- C₆H₂B₂Cl₂O₄ (P1̄): HSE06+D3(BJ) calculated band gap 4.53 eV
- Sc₅Ga₃N₇P (P3m1): r²SCAN (remark: doubtful: the gap is so narrow that the bands may be crossed or inverted) calculated band gap 0.14 eV
- Pt₂Mo₂W (I4mm), at the lattice parameters of WMo₂Co₂: v2-sregTM calculated band gap 0.00 eV
- Al₆GaSb₄As₃ (R3m), (0001) plane strained biaxially by -1.5%: revTPSS calculated band gap 0.50 eV
- TlHgCsCl₆ (P312), uniaxial ε_[112̄0] = +3%, ε⊥ = 0: HSE calculated band gap 3.29 eV
- TiNbW2Ru4Co8 (I4mm): r²SCAN calculated band gap 0.00 eV
- theophrastite (H₂NiO₂): HSE calculated band gap 4.64 eV [experiment: band gap 3.5 eV (powder, UV-Vis diffuse reflectance edge)]
- InPd₃ (Pm3̄m), (110) plane strained biaxially by +3.6%: HSE12 calculated band gap 0.00 eV